At the DFT (PBEsol) level, Al2 Co1 Cu6 Ru3 (Cm, no. 8) ([010] axis strained uniaxially by +1.5%) shows a DOS within ~0.4 eV of EF of 0.706 states/eV per atom, a spin polarization near the Fermi level of -21.25 %, a maximum site-projected spin moment of 1.586 Bohr magnetons, an E_strain of 0.592 meV atom⁻¹ and a uniaxial stress σ (positive in tension) of 1.209 GPa. According to hybrid DFT (HSE06), Fe17 Y2 (R3̄m, no. 166) has a DOS within ~0.4 eV of EF of 0.341 states/eV per atom, a spin polarization near the Fermi level of -39.12 % and a maximum site-projected spin moment of 3.004 Bohr magnetons. Measurements on it find an ordered moment of 2.23 μB (for Fe, 10 K, neutron powder diffraction). According to DFT (PBEsol), Bi3 Sc4 Se1 (Cmmm, no. 65) (atomic ordering with P2/m symmetry) has a DOS within ~0.4 eV of EF of 0.413 states/eV per atom and a configurational energy (Cmmm ordering taken as zero) of 0.001 meV atom⁻¹. At the optB86b-vdW level, Ni4 Pt1 Si6 W1 (P4mm, no. 99) shows a DOS within ~0.4 eV of EF of 0.330 states/eV per atom. At the DFT (r2SCAN) level, S5 Ta1 V1 (P1̄, no. 2) shows a DOS within ~0.4 eV of EF of 0.468 states/eV per atom. According to DFT (r2SCAN), Al7 Au2 Y3 (R3̄m, no. 166) has a DOS within ~0.4 eV of EF of 0.348 states/eV per atom. At the r²SCAN+D3(BJ) level, Ca2 Cl1 Fe1 O3 (P4/nmm, no. 129) shows a DOS within ~0.4 eV of EF of 0.147 states/eV per atom, a spin polarization near the Fermi level of -56.69 % and a maximum site-projected spin moment of 3.930 Bohr magnetons. Experiment gives it an ordered moment of 3.89 μB (for Fe, 4 K, neutron powder diffraction). At the MS0 level, Gd1 Sn3 (P4/mmm, no. 123) ([110] axis strained uniaxially by -0.5%) shows a DOS within ~0.4 eV of EF of 0.502 states/eV per atom and a maximum site-projected spin moment of 6.920 Bohr magnetons. At the optB88-vdW level, Al3 Co1 Cu8 Ti4 (P4/mmm, no. 123) shows a DOS within ~0.4 eV of EF of 0.758 states/eV per atom, a spin polarization near the Fermi level of -10.10 % and a maximum site-projected spin moment of 1.265 Bohr magnetons. According to DFT (PBEsol), Co1 Cr10 Fe1 (I4/mmm, no. 139) has a DOS within ~0.4 eV of EF of 1.023 states/eV per atom, a spin polarization near the Fermi level of 26.54 % and a maximum site-projected spin moment of 1.311 Bohr magnetons. At the DFT (r2SCAN) level, Ba2FeCu3Ga10 (Cm) (at 10 GPa) shows a DOS within ~0.4 eV of EF of 0.331 states/eV per atom. At the DFT (LDA) level, ScGe3BiTe6 (R3m) (at 2 GPa) (remark: doubtful: the average over energy may be far from the value at the Fermi level itself, and can even change the other way) shows a DOS within ~0.4 eV of EF of 0.287 states/eV per atom. At the TM level, Ag2 Au7 In2 (C2/m, no. 12) (+1% [001] uniaxial strain, lateral dimensions fixed) shows a DOS within ~0.4 eV of EF of 0.304 states/eV per atom. At the DFT (PBEsol) level, In4HgTe3 (P2/c) shows a DOS within ~0.4 eV of EF of 0.360 states/eV per atom. At the BLYP level, Ba2SrY3Ag3In3 (Imm2) shows a DOS within ~0.4 eV of EF of 0.730 states/eV per atom. According to v2-sregTM, As4 La3 P2 Y3 (C2, no. 5) ([010] axis strained uniaxially by +1.5%) has a DOS within ~0.4 eV of EF of 0.117 states/eV per atom.